First-principles data

formula; space group; system; functional; remark; result; experimental value
ZrP; Fm-3m; -; PBEsol; -; "density of states within about 0.2 eV of the Fermi energy 0.457 states/eV per atom; Fermi velocity averaged over the Fermi surface 7.857 10⁵ m/s; Hill-averaged shear modulus GH 85.02 GPa; isotropic Young's modulus in the Voigt–Reuss–Hill (VRH) scheme 214.0 GPa; elastic stiffness coefficient c11 376.4 GPa; elastic stiffness coefficient c12 33.44 GPa"; -
GaInAs2; P3m1; lattice parameters set to GaInP2 values; PBE0; -; calculated E_gap 1.80 eV; unstrained Ga0.5In0.5As (alloy, F-43m): band gap = 0.81 eV
δ-WC; -; -; LDA; -; cell volume per atom 10.1 Å³ per atom; volume = 10.32 Å³/atom (diffraction)
Hf2ZrNbO8; P-4m2; -; PBE; -; cell volume per atom 11.2 Å³ per atom; -
Mg3ZnO4; Imm2; -; PBE; -; "lattice parameter a 3.514 Å; cell parameter along the b axis 8.591 Å; lattice parameter c 6.071 Å; density ρ 3.665 g/cm^3; mean distance to the closest neighbouring atom 2.024 Å"; -
HfTiO4; P2_1/m; -; PBE; -; average electron effective mass 1.47 m_e; -
HfZr3O8; I4/mmm; -; r²SCAN; doubtful; direction-averaged hole mass mh (harmonic mean) 0.872 m_e; -
CoNi2Si6; Immm; +1.5% strain applied along the [100] axis; PBEsol; -; "lattice parameter a 3.836 Å; cell parameter along the b axis 5.303 Å; lattice parameter c 11.32 Å; density ρ 4.972 g/cm^3; mean distance to the closest neighbouring atom 2.304 Å; minimum first-shell distance around Co 2.293 Å"; -